Calculated properties

PBE+D3 gives AgO$_4$I (I-42m, tetragonal) (+0.8% biaxial strain in the (001) plane) an average volume per atom of 16.8 Å³ per atom. Measurements on unstrained AgO4I (I41/a) find a volume of 14.51 Å³/atom (diffraction). GGA-PBE gives Zn$_2$STe (P3m1, trigonal) (at 1 GPa) an average volume per atom of 24.3 Å³ per atom. SevenNet-l3i5 (machine-learned potential) gives PtNi$_3$GeSi$_3$ (Pm, monoclinic) a bulk modulus of 156 GPa. GGA-PBE predicts that defect chalcopyrite CdGa2S4 (I-4) (+3% uniaxial strain along [100], other dimensions held) has a calculated lowest direct band-gap energy E$_{dir}$ of 2.254 eV. In the lab, unstrained CdGa2S4 (thiogallate, I-4) shows a smallest direct gap of 3.25 eV (300 K, forbidden transition, optical). DFT-LDA gives half-Heusler ScPtSb an electron effective mass m* of 1.17 mₑ. GGA-PBEsol predicts that MgZn$_2$S$_2$Se (Imm2, orthorhombic) has a hole effective mass (harmonic mean over directions) of 0.419 mₑ. rev-vdW-DF2 predicts that Sn$_2$OH$_2$ (C2/m, monoclinic) (+1.5% biaxial strain in the (010) plane) has a longest Sn bond length in the first coordination shell of 2.192 Å and a strain perpendicular to the (010) plane of -0.086 %. PET-OMat-S (machine-learned potential) gives CuAc$_4$HgGe$_2$ (R-3m, rhombohedral) a lowest optical phonon frequency at Γ (imaginary shown as negative) of 37.79 cm-1. CHGNet 0.3.0 (machine-learned potential) predicts that 4H diamond (C) (P6$_3$/mmc, hexagonal) has an elastic modulus C$_{44}$ of 186.3 GPa, a Poisson's ratio from the Hill-averaged bulk and shear moduli of 0.235, an empirically estimated Vickers hardness of 33.14 GPa, a longitudinal wave speed c$_L$ in a polycrystal of 13.47 km/s, a transverse sound velocity v$_t$ of the polycrystalline aggregate of 7.928 km/s and a θ$_D$^el of 1463 K. In the lab, C (cubic, Fd-3m) shows a longitudinal speed of sound of 18.2 km/s and a transverse speed of sound of 12.304 km/s (0 K). In the lab, C (diamond, Fd-3m) shows a Poisson's ratio of 0.07 (CVD), a Knoop hardness of 7000 kgf/mm² (298 K) and a Debye temperature of 1840 K (measured at about half the Debye temperature). B3PW91 predicts that rock-salt BaTe (Fm-3m) (-3% uniaxial strain along [111]) has a calculated band gap of 2.31 eV. EAM (force field) gives AgNiAl (R3m, rhombohedral) (remark: doubtful: it relaxed to a cell whose proportions differ from the given one's by over 8%) a bulk modulus of 112 GPa. GGA-PBEsol predicts that ordered GaTe0.25Se0.25S0.5 (No. 42) has an average volume per atom of 22.6 Å³ per atom. GW (G0W0@PBE) predicts that 3R-CuInO$_2$ has a calculated band gap of 1.47 eV. DFT-LDA gives Fe$_3$CoNi$_8$ (P2/m, monoclinic) (+3% biaxial strain in the (010) plane) a density of states within about 0.4 eV of the Fermi energy of 0.898 states/eV per atom, a degree of spin polarisation around E$_F$ of -48.81 %, a largest on-site spin moment of 2.731 μB, an E(ε) − E(0) of 15.44 meV atom⁻¹ and a mean biaxial stress (tension positive) of 7.447 GPa. GGA-PBE predicts that cubic perovskite CsPbF$_3$ has an average volume per atom of 23.5 Å³ per atom. Experiment gives it a volume of 21.77 Å³/atom (diffraction). revPBE+D3 predicts that SnGeSi$_4$O$_{12}$ (C2, monoclinic) (+2% biaxial strain in the (001) plane) (remark: doubtful) has a hole effective mass (harmonic mean over directions) of 3.247 mₑ. DFT-LDA gives IrPt$_2$Ni$_5$Si$_8$ (Pm, monoclinic) (-2.4% biaxial strain in the (001) plane) a density of states within about 0.4 eV of the Fermi energy of 0.260 states/eV per atom. GGA-PBEsol gives HfGeSi$_2$O$_8$ (C2/m, monoclinic) a hole effective mass (harmonic mean over directions) of 1.461 mₑ, a polycrystalline shear modulus in the Voigt-Reuss-Hill approximation of 145.3 GPa, a VRH Young's modulus of 367.4 GPa, a Poisson's ratio from the Hill-averaged bulk and shear moduli of 0.264 and a longitudinal wave speed c$_L$ in a polycrystal of 8.387 km/s. DFT-LDA gives SnSi$_3$ (Fmm2, orthorhombic) (+5.4% shear strain between [100] and [001]) (remark: without LO-TO splitting) a highest Γ-point phonon frequency of 483 cm-1. PBE+U gives Gd3InP3 (Pnma) a net magnetization of 3.12 μ_B/atom. GLLB-SC predicts that ZrO2 (Pbcn) (on the lattice of TiO2) has an electron effective mass m* of 1.63 mₑ. MACE-MPA-0 (machine-learned potential) gives TaNbCo$_6$ (P4/mmm, tetragonal) (+1.6% uniaxial strain along [001]) an E(ε) − E(0) of 2.153 meV atom⁻¹ and an applied uniaxial stress (σ > 0 for tension) of 3.553 GPa. GGA-PBE predicts that Al$_3$AsSb$_2$ (P3m1, trigonal) has an elastic modulus C$_{13}$ of 27.60 GPa, an elastic modulus C$_{33}$ of 108.8 GPa and an elastic modulus C$_{44}$ of 27.77 GPa. r²SCAN predicts that Sn$_2$GeSi (P2$_1$/m, monoclinic) has an enthalpy of formation of 0.07 eV per atom.